Computed values

formula & space group & system & functional & remark & result & lab value \\
\hline
LiVNBr & P-6m2 & at 2 GPa & r2SCAN meta-GGA & - & density of states within about 0.2 eV of the Fermi level 0.217 states/eV per atom; spin polarisation near the Fermi level 88.29 %; largest spin moment on one atom 1.049 μB & - \\
AgGaOS & R3m & - & SCAN & - & theoretical band gap 0.00 eV & - \\
wurtzite HgTe & P63mc & - & MACE-MPA-0 (machine-learned potential) & - & lowest optical phonon at the zone centre (negative if imaginary) 24.06 cm⁻¹ & - \\
rhombohedral Sb & R-3m & -2% biaxial strain in the (0001) plane & PBE+D3(BJ) & doubtful & density of states within about 0.2 eV of the Fermi level 0.153 states/eV per atom & - \\
MgTi2O4 & Fd-3m & - & r2SCAN+rVV10 & - & density of states within about 0.4 eV of the Fermi level 0.438 states/eV per atom; spin polarisation near the Fermi level 76.14 %; largest spin moment on one atom 0.805 μB & - \\
MgPbSSe & R3m & - & AM05 & - & volume 23.5 Å³ per atom & - \\
Mo3InSe3 & P63/m & +1.5% uniaxial strain along [11-20] & GGA-PBE & - & lattice constant c 4.512 Å; density 6.548 g/cm³; mean distance to the nearest neighbour 2.740 Å; shortest distance from Se to its first shell of neighbours 2.622 Å; longest distance from Se to its first shell of neighbours 2.712 Å; mean transverse strain -0.431 % & unstrained Mo3InSe3 (Tl2Mo6Se6 type, P63/m): a = 8.835, c = 4.492 Å (single crystal, X-ray diffraction) \\
HgGeN2 & P-6m2 & on the lattice of HgSiN2 & LAK & doubtful & density of states at the Fermi level 0.413 states/eV per atom & - \\
MnCoS & F-43m & - & DFT-LDA & - & bulk modulus 178 GPa & - \\
WMoO6 & P4/mmm & P4/mmm order with 67% unlike pairs & PET-MAD-S 1.6 (machine-learned potential) & - & volume 13.6 Å³ per atom & - \\
PtFe & R-3m & - & GGA-PBEsol & not the ground state & volume 13.4 Å³ per atom & PtFe (P4/mmm): volume 13.80 Å³/atom (diffraction) \\
La2ZrTiO7 & Cmc21 & -2% uniaxial strain along [100] & GGA-PBEsol & - & longest distance from Ti to its first shell of neighbours 2.470 Å; mean transverse strain 0.787 % & - \\
alarsite (AlAsO4) & - & - & SevenNet-0+D3(BJ) (machine-learned potential) & - & energy of formation -2.03 eV per atom & formation enthalpy -1431.1 kJ/mol (298.15 K) \\
In2GaAlS6 & Cm & +3% biaxial strain in the (010) plane & GGA-PBEsol & - & hole mass (harmonic mean over directions) 0.706 m_e; energy relative to the unstrained cell 7.944 meV/atom; mean in-plane stress, positive in tension 2.021 GPa & - \\
ZrTaCN & R3m & +4.5% biaxial strain in the (0001) plane & PET-OMat-S (machine-learned potential) & - & volume 12.4 Å³ per atom & - \\
BiScSe2Te & R3m & - & DFT-LDA & - & volume 26.5 Å³ per atom & - \\
pyrite-type SnO2 & Pa-3 & - & GGA-PBE & without LO-TO splitting & top optical phonon 609 cm⁻¹ & SnO2 (rutile, P42/mnm): highest zone-centre phonon 779.5 cm⁻¹ (powder, 80 K, Raman spectroscopy) \\
Mo6PbS8 & R-3 & - & MS2 & doubtful: it includes the strain energy of another functional's geometry & energy of formation -0.67 eV per atom & - \\
NbCl5 & I4/m & - & GGA-PBE & doubtful: it includes the strain energy of another functional's geometry & energy of formation -1.23 eV per atom & NbCl5 (C2/m): formation enthalpy -796 kJ/mol (298 K) \\
RuCoNi3Al5 & Amm2 & +3% uniaxial strain along [010], other dimensions held & PET-OMat-S (machine-learned potential) & - & energy relative to the unstrained cell 9.578 meV/atom; uniaxial stress, positive in tension 8.052 GPa & - \\
SiGe & P3m1 & -0.5% uniaxial strain along [1-100] & GGA-PBE & - & lattice constant a 3.949 Å; lattice constant c 12.99 Å; density 3.802 g/cm³; mean distance to the nearest neighbour 2.405 Å; shortest distance from Si to its first shell of neighbours 2.357 Å; longest distance from Si to its first shell of neighbours 2.445 Å & - \\
Cu2CoSnSe4 & I-42m & - & r2SCAN meta-GGA & - & theoretical band gap 0.00 eV & - \\
In3NP2 & Pm & -0.8% biaxial strain in the (001) plane & GGA-PBEsol & - & energy relative to the unstrained cell 1.477 meV/atom; mean in-plane stress, positive in tension -1.287 GPa & - \\
Zn2SeTe & R3m & +1% biaxial strain in the (0001) plane & Stillinger-Weber (force field) & - & energy relative to the unstrained cell 2.374 meV/atom; mean in-plane stress, positive in tension 1.440 GPa & - \\
ReSSe & P-6m2 & on the lattice of WSSe & PBE+D3(BJ) & - & density of states within about 0.2 eV of the Fermi level 0.852 states/eV per atom; spin polarisation near the Fermi level 12.59 %; largest spin moment on one atom 0.322 μB & - \\
Cu4SbAs & P4mm & -1% uniaxial strain along [100] & PET-OMAD-S (machine-learned potential) & - & volume 14.7 Å³ per atom & - \\
NaVS2 & C2/m & +3% biaxial strain in the (001) plane & GGA-PBEsol & - & volume 17.6 Å³ per atom & unstrained NaVS2 (R3m): volume 16.98 Å³/atom (diffraction) \\
Cu2NiSe3 & P-6m2 & at 6 GPa & HSE06 hybrid DFT & doubtful: the run may have ended in a false, metastable or unconverged electronic or spin state & net moment 0.25 μB per atom & - \\
Mg2Sn2GeO8 & C2/m & - & GGA-PBEsol & - & volume 12.5 Å³ per atom & - \\
Ba2HfCrO6 & I4/mmm & - & r2SCAN meta-GGA & - & net moment 0.00 μB per atom & - \\
ZnSnN2 & P-4m2 & - & GGA-PBE & - & volume 13.9 Å³ per atom & - \\
TaNb5C2N4 & C2/m & +1.6% biaxial strain in the (010) plane & PET-OMAD-S (machine-learned potential) & - & energy relative to the unstrained cell 8.448 meV/atom; mean in-plane stress, positive in tension 7.603 GPa & - \\